Computed values

Ca2AgO6I (R3), neutral interstitial I (I_i), 30 atoms per supercell / DFT (PBEsol) / calculated largest gap near EF: 0.349 eV / calculated gap between the highest occupied and lowest unoccupied levels: 0.000 eV
Sr2NiPoO6 (C2/m), S substituting for O (5-fold site), 1 in 18 / HSE06 hybrid DFT / calculated largest gap near EF: 0.802 eV / calculated gap between the highest occupied and lowest unoccupied levels: 0.802 eV
Nb4Pt5Sn5 (I-4), neutral Pt vacancy (8-fold site), 28-atom cell / HSE06 hybrid DFT / calculated largest gap near EF: 0.865 eV / calculated gap between the highest occupied and lowest unoccupied levels: 0.865 eV
ZrGe2N4 (R3m), In incorporated on the Ge sublattice (InGe) (3-fold site), substituted fraction x = 1/8 / SCAN0 (remark: doubtful: a hybrid seldom loses a moment, so this one has probably kept a false state from its start) / calculated largest gap near EF: 2.731 eV / calculated gap between the highest occupied and lowest unoccupied levels: 0.000 eV / total spin moment per cell: 0.000 μ_B / maximum site-projected spin moment: 0.000 μ_B
Ra2PdO3 (Immm), neutral missing O atom (VO) (next to 2 Pd), 30 atoms per supercell / r2SCAN+rVV10 / calculated largest gap near EF: 0.686 eV / calculated gap between the highest occupied and lowest unoccupied levels: 0.000 eV
Ga3Al5As8 (Cm) / DD-PBE0+SOC / calculated largest gap near EF: 1.601 eV / calculated gap between the highest occupied and lowest unoccupied levels: 1.601 eV
ZnN6 (C2) / DFT (PBEsol) / calculated largest gap near EF: 3.496 eV / calculated gap between the highest occupied and lowest unoccupied levels: 3.496 eV
dizinc titanate (Imma) / r2SCAN meta-GGA / calculated largest gap near EF: 1.860 eV / calculated gap between the highest occupied and lowest unoccupied levels: 1.860 eV [observed: Zn2TiO4 (cubic inverse spinel, Fd-3m): optical gap = 3.44 eV (direct Tauc plot, phase assigned within multiphase powder, diffuse reflectance Tauc plot)]
In4TeS3 (Pm), neutral missing S atom (VS) (site 2 of 3), 32 atoms per supercell / HISS / calculated largest gap near EF: 1.133 eV / calculated gap between the highest occupied and lowest unoccupied levels: 1.133 eV
In3Ga2N5 (R3m), neutral In vacancy (site 1 of 3), 30-atom cell / HSE06 hybrid DFT (remark: doubtful) / calculated largest gap near EF: 0.643 eV
SrCa2Te3 (P-3m1), I incorporated on the Te sublattice (ITe) (next to 3 Ca and 3 Sr), substituted fraction x = 1/12 / DFT (PBEsol) / calculated largest gap near EF: 1.456 eV / calculated gap between the highest occupied and lowest unoccupied levels: 0.000 eV
Cd2HgSe3 (Imm2), As incorporated on the Hg sublattice (AsHg), substituted fraction x = 1/5 / TASK / calculated largest gap near EF: 1.305 eV / calculated gap between the highest occupied and lowest unoccupied levels: 0.000 eV
3R-MoS2 (R3m), Y substituting for Mo, 1 in 12 / optB88-vdW / calculated largest gap near EF: 0.362 eV / calculated gap between the highest occupied and lowest unoccupied levels: 0.000 eV
AgTaCl6 (R-3), neutral interstitial Cl (Cl_i), 32 atoms per supercell / revM06 (remark: doubtful) / calculated largest gap near EF: 2.249 eV
Y2CI2 (R-3m), neutral antisite C on the I sublattice (CI), 35 atoms per supercell / HSE06+D3(BJ) / calculated largest gap near EF: 0.598 eV / calculated gap between the highest occupied and lowest unoccupied levels: 0.000 eV
InGa3P3Sb (Pmm2), Sn substituting for Sb, 1 in 4 / HSE06 hybrid DFT / calculated largest gap near EF: 0.587 eV / calculated gap between the highest occupied and lowest unoccupied levels: 0.000 eV
α-strontium metasilicate, Ga incorporated on the Si sublattice (GaSi) (site 2 of 2), substituted fraction x = 1/6 / DD-RSH-CAM / calculated largest gap near EF: 4.315 eV / calculated gap between the highest occupied and lowest unoccupied levels: 3.747 eV / total spin moment per cell: 1 μ_B / maximum site-projected spin moment: 0.792 μ_B
NaAgF4 (Fmmm), Ca incorporated on the Na sublattice (CaNa), substituted fraction x = 1/4 / RS-DDH (remark: doubtful: the moment doesn't fit the electron count, so bands are partly filled on this k-mesh) / calculated largest gap near EF: 4.078 eV / calculated gap between the highest occupied and lowest unoccupied levels: 0.000 eV / total spin moment per cell: 0.500 μ_B / maximum site-projected spin moment: 0.184 μ_B
alpha-Ga2O3 (R-3c), Ni substituting for Ga, 1 in 28 / r2SCAN+rVV10 / calculated largest gap near EF: 1.813 eV / calculated gap between the highest occupied and lowest unoccupied levels: 0.534 eV [observed: undoped Ga2O3 (α, corundum, R-3c): band gap = 5.1 eV]
In4Al3P4As3 (P1), neutral antisite P on the In sublattice (PIn) (site 4 of 4), 28 atoms per supercell / SCAN (remark: doubtful) / calculated largest gap near EF: 0.371 eV
Cd6HgSe7 (R3m), Zn substituting for Cd (site 4 of 6), 1 in 18 / HSE06 hybrid DFT / calculated largest gap near EF: 1.010 eV / calculated gap between the highest occupied and lowest unoccupied levels: 1.010 eV
rhombohedral LaAlO3 (R-3c), V substituting for La, 1 in 8 / HISS (remark: doubtful) / calculated largest gap near EF: 5.475 eV [observed: undoped LaAlO3 (R-3c): band gap = 5.6 eV (single crystal, optical measurement)]
Zn3Ta2O8 (C2/c), Co incorporated on the Zn sublattice (CoZn) (site 1 of 2), substituted fraction x = 1/6 / DD-r2SCANH / calculated largest gap near EF: 5.309 eV / calculated gap between the highest occupied and lowest unoccupied levels: 5.309 eV / total spin moment per cell: 3 μ_B / maximum site-projected spin moment: 2.726 μ_B [observed: undoped Zn3Ta2O8 (C2/c): band gap = 4.5 eV (powder, UV-Vis diffuse reflectance)]
Ba3SiO5 (I4/mcm) / evGW@r2SCAN / calculated largest gap near EF: 5.526 eV / calculated gap between the highest occupied and lowest unoccupied levels: 5.526 eV
CdHg2Zn2S5 (R3m), In incorporated on the Cd sublattice (InCd), substituted fraction x = 1/4 / HSE06 hybrid DFT / calculated largest gap near EF: 1.000 eV / calculated gap between the highest occupied and lowest unoccupied levels: 0.000 eV
chalcopyrite AgGaS2 (I-42d), Pt substituting for Ga, 1 in 8 / HSE06 hybrid DFT (remark: doubtful: the run may have ended in a false, metastable or unconverged electronic or spin state) / calculated largest gap near EF: 0.772 eV / calculated gap between the highest occupied and lowest unoccupied levels: 0.000 eV / total spin moment per cell: 1 μ_B / maximum site-projected spin moment: 0.449 μ_B [observed: undoped AgGaS2 (chalcopyrite, I-42d): band gap = 2.55 eV]
rubidium sodium tantalum oxide (RbNaTa2O6) (P4/mmm), K at the Rb position, 1/4 substitution / DD-RSH-CAM / calculated largest gap near EF: 4.262 eV / calculated gap between the highest occupied and lowest unoccupied levels: 4.262 eV
HgZn3Te4 (Pm), neutral Te vacancy (site 3 of 4), 32-atom cell / revPBE0 / calculated largest gap near EF: 2.321 eV / calculated gap between the highest occupied and lowest unoccupied levels: 2.321 eV
LiYB4H16 (P-42m), neutral interstitial F atom (F_i), 44 atoms per supercell / RS-DDH / calculated largest gap near EF: 6.774 eV / calculated gap between the highest occupied and lowest unoccupied levels: 1.404 eV / total spin moment per cell: 1 μ_B / maximum site-projected spin moment: 0.058 μ_B
monoclinic digallium triselenide, Hg incorporated on the Ga sublattice (HgGa) (site 2 of 2), substituted fraction x = 1/20 / HSE06 hybrid DFT / calculated largest gap near EF: 1.518 eV / total spin moment per cell: 1 μ_B / maximum site-projected spin moment: 0.314 μ_B [observed: undoped Ga2Se3 (β, Cc): band gap = 1.96 eV (300 K, indirect, electroabsorption)]
In3AlP2As2 (C2), neutral interstitial Cu atom (Cu_i), 32 atoms per supercell / r2SCAN+D4 / calculated largest gap near EF: 1.015 eV / calculated gap between the highest occupied and lowest unoccupied levels: 0.000 eV
Sn2Sb2Te5 (P-3m1), Bi incorporated on the Sb sublattice (BiSb), substituted fraction x = 1/8 / r2SCAN+rVV10 / calculated largest gap near EF: 0.397 eV / calculated gap between the highest occupied and lowest unoccupied levels: 0.397 eV